GeCrTe₃, ultrathin sheet, under an in-plane biaxial strain of +2.4% by DFT (PBE) → calculated Eg 0.63 eV
trigonal TiSn₃S₄Se₄ (space group P3m1), (0001) biaxial strain, ε = -1.5% by PBE+D3(BJ) → V/N 22.7 Å³ per atom
monoclinic ordered In₀.₅Al₀.₅Sb (space group Cm) by WC → V/N 25.8 Å³ per atom
orthorhombic Ga₂S₃ (space group Imm2), pressurized to 4 GPa by GW (G₀W₀@PBE) → calculated Eg 2.79 eV [experiment: Ga2S3 (monoclinic, Cc) at ambient pressure: band gap = 3.05 eV (single crystal, 300 K, thermoreflectance)]
tetragonal BaCaNb₂O₆ (space group P4/mmm) by MACE-MPA-0 (machine-learned potential) → V/N 13.7 Å³ per atom
rhombohedral Y₂ScInN₄ (space group R3̄m) by PET-OMat-S (machine-learned potential) → V/N 13.5 Å³ per atom
CuMnV2O6 (space group R3) by PBE+U → lattice parameter a 5.105 Å, cell parameter along the c axis 14.55 Å
B2 PtHf (space group Pm-3m) by DFT (PBE) → mean density of states in a window of roughly ±0.4 eV centred on EF 0.842 states/eV per atom